Rb3NbO4 in I-42m, +1.5% biaxial strain in the (100) plane
functional: DFT-r2SCAN
electron effective mass m*: 0.58 m₀

BaBiCuTe3 in Cmcm
functional: HLE16
electron effective mass m*: 0.21 m₀

Ba2GaO3Br in P4/nmm, on the lattice of Ba2InO3Br
functional: MS1
electron effective mass m*: 0.34 m₀

Sc2LiAgS4 in Ima2
functional: DFT-PBEsol
electron effective mass m*: 0.64 m₀

SiN2 in Pa-3, +1.2% isotropic strain within the (001) plane
functional: DFT (LDA)
remark: doubtful
electron effective mass m*: 0.70 m₀

W4S6TeSe in P1
functional: r2SCAN+D3(BJ)
electron effective mass m*: 0.57 m₀

Ca4SbBr5 in C2/m
functional: PBEsol+D3(BJ)
electron effective mass m*: 0.51 m₀

NaMnAsO4 in I-4
functional: MVS
electron effective mass m*: 0.45 m₀

lithium cyanamide (Li2CN2) in I4/mmm
functional: DFT-r2SCAN
electron effective mass m*: 0.73 m₀

Bi2Sb4SeTe8 in P3m1
functional: AK13
electron effective mass m*: 0.95 m₀

α-gallium oxide in R-3c, +1.2% isotropic strain within the (10-10) plane
functional: DFT-r2SCAN
electron effective mass m*: 0.24 m₀
lab value: Ga2O3 (alpha (corundum, rhombohedral), R-3c): electron mass = 0.316 m_e (film, along c, infrared ellipsometry)

Be2Cd3Se3Te2 in R3m
functional: DFT-PBEsol
electron effective mass m*: 0.09 m₀

silica (SiO2) in Cc, +4.5% shear deformation between [010] and [001]
functional: DFT-PBEsol
electron effective mass m*: 0.55 m₀
lab value: SiO2 (amorphous): electron mass = 0.5 m_e (film, tunnelling effective mass, thermally grown thin oxide, Fowler-Nordheim tunnelling)

BiSbTe3, two-dimensional crystal, +1% uniaxial strain along the shortest lattice vector
functional: DFT-PBEsol
electron effective mass m*: 0.09 m₀

sodium thallium niobium oxide (Na2TlNbO4) in I-42m, +2% isotropic strain within the (110) plane
functional: DFT (LDA)
electron effective mass m*: 0.63 m₀

sodium antimonate (NaSbO3) in Cmcm, -2% uniaxial deformation along [010]
functional: optB88-vdW
electron effective mass m*: 0.45 m₀

calcium phosphide (Ca5P8) in C2/m, +2% isotropic strain within the (001) plane
functional: DFT-r2SCAN
electron effective mass m*: 0.51 m₀

NaBaHfNbO6 in F-43m
functional: DFT-r2SCAN
electron effective mass m*: 0.53 m₀

K2TlBr3 in Immm
functional: vdW-DF2
electron effective mass m*: 0.56 m₀

Gd2CN2O2 in P-3m1, (0001) plane strained biaxially by +1.5%, remaining dimensions unchanged
functional: DFT-r2SCAN
remark: doubtful
electron effective mass m*: 3.78 m₀

Na5CuO2Te in P4/mmm, +3.6% shear deformation between [100] and [001]
functional: DFT-r2SCAN
remark: doubtful: the cell may not be fully relaxed
electron effective mass m*: 0.62 m₀

BaCuSeF in P4/nmm, in the unit cell of SrCuSeF
functional: DFT-PBEsol
electron effective mass m*: 0.45 m₀

C6HF5O in Cc, -3% axial strain along [100] at fixed cross-section
functional: rVV10
electron effective mass m*: 0.64 m₀

ilmenite-type ZnTiO3 in R-3, +0.5% uniaxial strain along [0001]
functional: DFT-PBEsol
remark: doubtful
electron effective mass m*: 3.17 m₀